Crystal & Symmetry & Case & Theory & Remark & Electron work function [eV] & experiment \\
\hline
ScZrRuIr & F4̄3m, cubic & (110) surface, t_film = 4.5 Å & hybrid DFT (HSE06) & - & 4.00 & - \\
NbMoSi & Pnma, orthorhombic & (001) surface, t_film = 8.0 Å & vdW-DF-cx & - & 4.25 & - \\
W₂GeSi₃ & P2₁/m, monoclinic & (001) surface, t_film = 7.9 Å & hybrid DFT (HSE06) & - & 4.84 & - \\
Ba₂Sr₇ & P3̄m1, trigonal & (101̄1) surface, t_film = 10.5 Å & HISS & - & 2.48 & - \\
CdSn₂O₂Br₂ & - & nitrogen substitutional on oxygen in a sheet, 25% N doping & DFT (LDA) & doubtful & 5.86 & - \\
PtTe₅ & Cmmm, orthorhombic & (100) surface, t_film = 6.2 Å & DFT-PBEsol & - & 4.82 & - \\
Y₅PtAu₄ & P4/mmm, tetragonal & (110) surface, t_film = 7.5 Å & hybrid DFT (HSE06) & - & 3.23 & - \\
Ca6GaAl & I4/mmm & (100) surface, 13.1 Å film & DFT (r2SCAN) & - & 2.98 & - \\
La₅Sn₂Ge & Pbam, orthorhombic & (010) surface, t_film = 12.7 Å & DFT (r2SCAN) & - & 2.63 & - \\
B19 WIr & Pmma, orthorhombic & (001) surface, t_film = 14.4 Å & DFT (r2SCAN) & - & 5.15 & - \\
Ta₃Nb₈ & C2/m, monoclinic & (001) surface, t_film = 12.4 Å & r2SCAN+SOC & - & 3.77 & - \\
Y₂C electride & R3̄m, rhombohedral & (112̄0) surface, t_film = 8.9 Å & DFT (r2SCAN) & - & 2.80 & Y2C (R-3m): work function = 2.9 eV (polycrystal, photoelectron spectroscopy) \\
Sc₂PBi & R3̄m, rhombohedral & (112̄0) surface, t_film = 7.6 Å & DFT (r2SCAN) & - & 4.14 & - \\
ScNbSi & P4/nmm, tetragonal & (100) surface, t_film = 7.7 Å & optB86b-vdW & - & 3.86 & - \\
TaWCo₄ & P6₃mc, hexagonal & (101̄0) surface, t_film = 8.1 Å & r2SCAN+rVV10 & - & 4.52 & - \\
Si2C & P2/m & (010) surface, 7.7 Å film & DFT (r2SCAN) & - & 4.62 & - \\
Pd₄Au₃In₂ & C2/m, monoclinic & (001) surface, t_film = 8.3 Å & r2SCAN+rVV10 & - & 4.90 & - \\
TiTaSn & - & (001)-oriented film, t ≈ 7 Å, outermost Sn atoms replaced with Al & optB86b-vdW & - & 4.49 & - \\
PuOsB₄ & Cmmm, orthorhombic & (010) surface, t_film = 14.1 Å & optPBE-vdW & not the ground state & 3.37 & - \\
Mg₃PdIn & - & (001)-oriented film, approximately 9 Å thick, indexed in the ordered unit cell, with Sn on the outermost In sites & TM & doubtful & 4.06 & - \\
PdNi₂InSb & P3m1, trigonal & (112̄0) surface, t_film = 6.3 Å & hybrid DFT (HSE06) & - & 4.54 & - \\
SrAg₂Al₂ & P4/nmm, tetragonal & (110) surface, t_film = 8.8 Å & hybrid DFT (HSE06) & - & 3.71 & - \\
Zr₃TiTe₈ & R3̄m, rhombohedral & freestanding sheet, 2-layer & HSE06+D3(BJ) & - & 4.96 & - \\
NbMoGe₄ & C2/m, monoclinic & (100) surface, t_film = 12.5 Å & HSE03 & - & 4.20 & - \\
Ti2CoGa & P4/mmm & (110) surface, 7.8 Å film & DFT-PBEsol & - & 4.24 & - \\
Sc₃Mo₄ & I4/mmm, tetragonal & (100) surface, t_film = 6.3 Å & DFT (r2SCAN) & - & 3.63 & - \\
Fe₅Ir & Cmmm, orthorhombic & (100) surface, t_film = 8.1 Å & DFT (LDA) & - & 5.25 & - \\
IrPt & I4₁/amd, tetragonal & (001) surface, t_film = 7.8 Å & DFT (r2SCAN) & - & 5.68 & - \\
V3Mo2Ru & P4/mmm & (110) surface, 4.3 Å film & r2SCAN+SOC & - & 4.52 & - \\
SrCaSi4 & I-4m2 & (100) surface, 10.8 Å film & hybrid DFT (HSE06) & - & 3.29 & - \\
LaAuSn & P6₃mc, hexagonal & (112̄0) surface, t_film = 7.1 Å & DFT-PBEsol & - & 3.81 & - \\
Pt2Cu5 & C2/c & (001) surface, 13.6 Å film & hybrid DFT (HSE06) & - & 4.57 & - \\